r²SCAN gives GdNiB4 [Cmmm, orthorhombic] a formation energy of -0.52 eV atom⁻¹.

r²SCAN predicts that BaCe2O4 [Fd-3m, cubic] has a formation energy of -3.41 eV atom⁻¹.

r²SCAN+rVV10 gives Ag2PdCl6 [Fm-3m, cubic] a formation energy of -0.51 eV atom⁻¹.

r²SCAN gives GdMg3Rh5B [P2/m, monoclinic] a formation energy of -0.55 eV atom⁻¹.

r²SCAN+rVV10 predicts that PbO [Cmce, orthorhombic] has a formation energy of -1.22 eV atom⁻¹. Experimentally, PbO (β (yellow)) has a formation enthalpy of -51.94 kcal/mol (298 K).

r²SCAN predicts that LaBe2N2 [I4/mcm, tetragonal] has a formation energy of -1.23 eV atom⁻¹.

rev-vdW-DF2 gives GaCl3 [C2/m, monoclinic] a formation energy of -1.22 eV atom⁻¹. In experiments on GaCl3 (C2/m), the formation enthalpy is -525 kJ/mol (298 K, thermochemical tables).

r²SCAN+rVV10 predicts that RbPbBr3 [Cmcm, orthorhombic] has a formation energy of -1.45 eV atom⁻¹.

r²SCAN+rVV10 predicts that ZnTaO3F [P-1] has a formation energy of -2.77 eV atom⁻¹.

r²SCAN+rVV10 gives USbN [P4/nmm, tetragonal] a formation energy of -1.18 eV atom⁻¹.

r²SCAN+U predicts that Mn3O4 [Pbam, orthorhombic] has a formation energy of -1.98 eV atom⁻¹. In experiments on Mn3O4 (I41/amd), the formation enthalpy is -1387.8 kJ/mol, or -2.0548 eV/atom (298 K).

r²SCAN predicts that Rb2MgH4 [Pnma, orthorhombic] has a formation energy of -0.30 eV atom⁻¹.

PBEsol gives CoAsTe [P21/c] a formation energy of -0.32 eV atom⁻¹.

r²SCAN predicts that TlVF6 [R-3m, rhombohedral] has a formation energy of -2.79 eV atom⁻¹.

r²SCAN+rVV10 gives LiBaBi [P-6m2, hexagonal] a formation energy of -0.98 eV atom⁻¹.

r²SCAN gives CsIn5Te8 [I-4] a formation energy of -0.55 eV atom⁻¹.

r²SCAN predicts that Li2MgTiO4 [P4122] has a formation energy of -2.90 eV atom⁻¹.

r²SCAN+D3 gives alpha-NaOH [Cmcm, orthorhombic] a formation energy of -1.47 eV atom⁻¹. In experiments on it, the formation enthalpy is -427 kJ/mol, or -1.48 eV/atom (298 K).

r²SCAN gives CsAu4Sn2 [Cmme, orthorhombic] a formation energy of -0.16 eV atom⁻¹.

r²SCAN+rVV10 gives Ba3Ca3TlBi2F [Amm2, orthorhombic] a formation energy of -1.39 eV atom⁻¹.

r²SCAN gives LaCdAlO4 [I4mm, tetragonal] a formation energy of -2.83 eV atom⁻¹.

r²SCAN+rVV10 gives KTiPSe5 [C2/m, monoclinic] a formation energy of -0.89 eV atom⁻¹.

r²SCAN+rVV10 predicts that Na4SnSe4 [P-43m] has a formation energy of -0.87 eV atom⁻¹.

r²SCAN+rVV10 gives TeI2 [P2_1/c, monoclinic] a formation energy of -0.07 eV atom⁻¹.

PBE gives Na2AuP [Cmcm, orthorhombic] a formation energy of -0.49 eV atom⁻¹.

r²SCAN+U gives Ba3Ga2GeO8 [P2_1/m, monoclinic] (ISPIN = 1) a formation energy of -2.59 eV atom⁻¹.

r²SCANh predicts that CeFeO3 [Pnma] has a formation energy of -2.89 eV atom⁻¹.

PBE0 predicts that Rb2KCdF5 [P4/mmm, tetragonal] has a formation energy of -2.64 eV atom⁻¹.

r²SCANh gives Li4MoO5 [I4, tetragonal] a formation energy of -2.25 eV atom⁻¹.

r²SCAN+U predicts that CoZrF6 [P-1, triclinic] has a formation energy of -3.40 eV atom⁻¹.

PBE gives Hf2SbS5Br [P1, triclinic] a formation energy of -1.18 eV atom⁻¹.

PBE gives LiSr2TlGe2 [Pmc2_1, orthorhombic] a formation energy of -0.46 eV atom⁻¹.